Q: What does GGA-PBEsol give for rhombohedral Zn<sub>2</sub>LaBiO<sub>6</sub> in R-3, no. 148?
A: The effective mass of electrons is 0.46 m₀.

Q: What does PET-MAD-S 1.6+D3(BJ) (machine-learned potential) give for monoclinic aluminum orthoniobate (+1.5% uniaxial strain along [010])?
A: The volume per atom is 11.8 Å³/atom.

Task: estimate the DFT-LDA result for AgIn2Bi in R3m.
Answer: theoretical energy gap 0.00 eV

Task: estimate the GGA-PBEsol result for trigonal Li<sub>14</sub>Mn<sub>2</sub>O<sub>9</sub> in P-3, no. 147.
Answer: max. atomic spin moment m<sub>s</sub> 3.784 Bohr magnetons

When unstrained CdTeMoO6 (tetragonal, P-421m) is measured, the band gap is 3.59 eV.
Task: estimate the PBE0 result for CdTeMoO6 in P-421m (+3% uniaxial strain along [110], other dimensions held).
Answer: theoretical lowest direct band-gap energy E<sub>dir</sub> 5.205 eV

Q: What does r²SCAN give for orthorhombic ScAlN<sub>2</sub> in Pca2<sub>1</sub>, no. 29?
A: The volume per atom is 11.9 Å³/atom.

Task: estimate the HSE result for rhombohedral tin monocarbide in R3m, no. 160.
Answer: theoretical lowest direct band-gap energy E<sub>dir</sub> 1.699 eV

Task: estimate the GGA-PBEsol result for tetragonal Fe<sub>5</sub>Co<sub>2</sub>Ni in I4/mmm, no. 139.
Answer: volume per atom 11.0 Å³/atom

Q: What does PET-OMat-S (machine-learned potential) give for hexagonal ZrWCrC in P-6m2, no. 187 (remark: without LO-TO splitting)?
A: The highest optical phonon frequency at Γ is 607 cm-1.

Task: estimate the PBE0-1/3 result for Na3Mn2BiO6 in C2/m (at 10 GPa).
Answer: theoretical energy gap 3.73 eV

Q: What does TPSS give for cubic VRu<sub>2</sub>Ga in Pm-3m, no. 221 (remark: doubtful: it includes the strain energy of another functional's geometry)?
A: The formation enthalpy is -0.46 eV per atom.

Task: estimate the MACE-MPA-0 (machine-learned potential) result for orthorhombic Au<sub>2</sub>CdSiS<sub>2</sub>Se<sub>2</sub> in Fmm2, no. 42.
Answer: formation enthalpy -0.27 eV per atom

Task: estimate the rev-vdW-DF2+SOC result for rhombohedral CrAs<sub>2</sub>Se<sub>6</sub> in R3, no. 146.
Answer: N(E) within ~0.2 eV of E<sub>F</sub> 0.524 states/eV per atom, max. atomic spin moment m<sub>s</sub> 2.472 Bohr magnetons and highest atom-resolved orbital moment m<sub>L</sub> in absolute value 0.014 Bohr magnetons

Task: estimate the GGA-PBEsol result for Na2BrI in R-3m.
Answer: volume per atom 29.2 Å³/atom

Task: estimate the r²SCAN result for tetragonal Pt<sub>4</sub>Se in P-42<sub>1</sub>c, no. 114.
Answer: formation enthalpy 0.14 eV per atom

Q: What does GGA-PBEsol give for B2 IrAl in Pm-3m, no. 221 (+1.5% biaxial strain in the (111) plane)?
A: The strain-induced change in total energy is 8.793 meV/atom and the mean in-plane normal stress in the tension-positive convention is 6.827 GPa.

Q: What does DD-RSH-CAM give for NaLaRuH6 in F-43m?
A: The theoretical lowest direct band-gap energy E<sub>dir</sub> is 4.787 eV.

Q: What does r²SCAN give for delafossite CuInO2 in R-3m?
A: The theoretical energy gap is 0.67 eV.

Measurements on Zr2Si (I4/mcm) find a formation enthalpy of -49.8 kcal/mol (298 K).
Task: estimate the DFT-LDA result for hexagonal dizirconium silicide in P6<sub>3</sub>/mmc, no. 194 (remark: doubtful: it includes the strain energy of another functional's geometry).
Answer: formation enthalpy -0.66 eV per atom

Experimentally, unstrained MnMoO4 (C2/m) has a volume of 14.23 Å³/atom (diffraction).
Task: estimate the MS-PBEl result for wolframite-type manganese(II) molybdate in P2/c, no. 13 (-1.5% biaxial strain in the (001) plane).
Answer: volume per atom 11.3 Å³/atom

Task: estimate the r²SCAN result for monoclinic Cu<sub>7</sub>Sn<sub>3</sub> in C2/m, no. 12 (+1.5% uniaxial strain along [001]) (remark: doubtful: the k-mesh, or the interpolation on it, may be too coarse).
Answer: strain-induced change in total energy 0.351 meV/atom and uniaxial stress (+ tensile, − compressive) 0.199 GPa

Q: What does MACE-MPA-0+D3(BJ) (machine-learned potential) give for triclinic InAu<sub>3</sub>O<sub>6</sub> in P-1, no. 2?
A: The shear modulus (VRH average) is 27.70 GPa, the Young's modulus (Voigt–Reuss–Hill average) is 75.07 GPa, the Poisson's ratio ν<sub>H</sub> in the Hill approximation is 0.355, the aggregate compressional wave velocity V<sub>P</sub> is 3.596 km s⁻¹, the aggregate shear-wave velocity V<sub>S</sub> is 1.704 km s⁻¹ and the θ<sub>D</sub>^el is 237.1 K.

Q: What does rev-vdW-DF2 give for trigonal La<sub>2</sub>SiBr<sub>2</sub> in P-3m1, no. 164?
A: The formation enthalpy is -1.59 eV per atom.

Task: estimate the rev-vdW-DF2 result for triclinic niobium trisulphide (+0.8% biaxial strain in the (001) plane).
Answer: strain-induced change in total energy 1.032 meV/atom and mean in-plane normal stress in the tension-positive convention 1.274 GPa